Task: estimate the GGA-PBEsol result for monoclinic Ga2InN3 [C2/m, No. 12].
Answer: calculated band gap 0.18 eV

Q: What does GGA-PBE give for rhombohedral GeSeSnTe [R3m, No. 160]?
A: The calculated band gap is 0.43 eV.

Q: What does HSE06@PBE give for rhombohedral CLiNO [R3m, No. 160]?
A: The calculated band gap is 6.22 eV.

Q: What does GLLB-SC give for GaAl3O6 [R-3] (+2% biaxial strain in the (0001) plane)?
A: The calculated band gap is 6.77 eV.
In experiments on GaAl3O6 (alloy, R-3c), the band gap is 7.88 eV (film, XPS energy-loss onset).

Q: What does GGA-PBE give for tetragonal O4TiV [I-4m2, No. 119] (uniaxial strain ∥ [001]: -3.6%, transverse dimensions constant)?
A: The calculated band gap is 0.00 eV.

Task: estimate the r2SCAN+D4 result for Al2SeS [P-6m2] (-0.8% biaxial strain in the (0001) plane).
Answer: calculated band gap 1.74 eV

Task: estimate the HSE06@PBE result for trigonal Cd2MgS4Zn [P3m1, No. 156] (uniaxial [1-100] strain of +1%).
Answer: calculated band gap 2.45 eV

Task: estimate the GGA-PBEsol result for tetragonal N5Sc4Y [I4/mmm, No. 139] (uniaxial [001] strain of +1%).
Answer: calculated band gap 0.00 eV

Task: estimate the GGA-PBEsol result for ZnTiCo6C2 [P4/mmm].
Answer: calculated band gap 0.00 eV

Q: What does r²SCAN give for monoclinic P2W [C2/m, No. 12] (uniaxial [001] strain of -2.4%)?
A: The calculated band gap is 0.00 eV.
In experiments on unstrained P2W (Cmc21), the band gap is 0 eV (a metal, no gap).

Q: What does SCAN give for monoclinic C2HfTa [P2/m, No. 10] (P4/mmm ordered phase)?
A: The calculated band gap is 0.00 eV.

Task: estimate the HSE06@PBE result for tetragonal CaO3Zr [P4mm, No. 99].
Answer: calculated band gap 5.20 eV